## VLiCs$_{2}$S$_{4}$ (Fddd, #70), (100) slab, 5.8 Å slab
GGA-PBEsol results
remark: doubtful: the gap is so narrow that the bands may be crossed or inverted
calculated lowest direct band-gap energy E$_{dir}$: 0.037 eV

## GeSiN$_{2}$O (P2$_{1}$, #4), (001) slab, 4.8 Å slab
GGA-PBEsol results
calculated lowest direct band-gap energy E$_{dir}$: 2.799 eV

## ScCl$_{3}$ (R$\bar{3}$, #148)
HSE06 hybrid DFT results
calculated lowest direct band-gap energy E$_{dir}$: 5.396 eV

## Ga2SeS (P3m1), sheet, 3 layers
optB88-vdW results
calculated lowest direct band-gap energy E$_{dir}$: 1.580 eV

## CsCl-type RbBr (Pm$\bar{3}$m, #221)
GGA-PBEsol results
calculated lowest direct band-gap energy E$_{dir}$: 4.193 eV
measured: RbBr (NaCl structure, Fm-3m): band gap = 7.2 eV

## BiSbTe$_{3}$ (Cm, #8), ultrathin sheet, 1-layer slab
DFT-LDA results
calculated lowest direct band-gap energy E$_{dir}$: 0.530 eV

## WSeTe (P6$_{3}$mc, #186), ultrathin sheet, 3-layer stack
HSE06@PBE results
remark: doubtful: the step to a band edge, which was taken from another method's bands, may not hold here
calculated lowest direct band-gap energy E$_{dir}$: 0.882 eV

## SnGe2SeTe2 (P3m1), (11-20) surface, 4.2 Å film
r2SCAN meta-GGA results
calculated lowest direct band-gap energy E$_{dir}$: 1.278 eV

## SnSi$_{5}$ (P3m1, #156), (11$\bar{2}$0) slab, H-passivated thin film, t = 4.0 Å
GGA-PBEsol results
calculated lowest direct band-gap energy E$_{dir}$: 1.987 eV

## β-Ga2O3 (C2/m), (100) surface, 12.1 Å film
HSE06@PBE results
calculated lowest direct band-gap energy E$_{dir}$: 3.654 eV
measured: bulk Ga2O3 (β, C2/m): smallest direct gap = 4.9 eV (ARPES)

## InGaSSe (R3m), sheet, 1 layer
r2SCAN+D3(BJ) results
calculated lowest direct band-gap energy E$_{dir}$: 2.419 eV

## Bi$_{2}$SSe$_{2}$ (R$\bar{3}$m, #166), ultrathin sheet, 1-layer slab
r2SCAN+rVV10 results
calculated lowest direct band-gap energy E$_{dir}$: 1.518 eV

## β-GaSe (P6$_{3}$/mmc, #194), ultrathin sheet, 1-layer slab
r2SCAN+D3(BJ) results
calculated lowest direct band-gap energy E$_{dir}$: 2.685 eV
measured: bulk GaSe (P63/mmc): smallest direct gap = 1.97 eV (powder, diffuse reflectance)

## PtS$_{2}$ (P$\bar{3}$m1, #164), ultrathin sheet, 4-layer stack
HSE06 hybrid DFT results
calculated lowest direct band-gap energy E$_{dir}$: 1.623 eV

## orthorhombic tridymite (SiO$_{2}$) (C222$_{1}$, #20), (110) slab, 13.2 Å slab
HSE06@PBE results
calculated lowest direct band-gap energy E$_{dir}$: 3.478 eV
measured: bulk SiO2 (P42/mnm): optical gap = 8.75 eV (single crystal, 290 K, optical absorption threshold)

## Zr$_{2}$N$_{2}$S (P6$_{3}$/mmc, #194), (11$\bar{2}$0) slab, 7.1 Å slab
DFT-LDA results
calculated lowest direct band-gap energy E$_{dir}$: 1.607 eV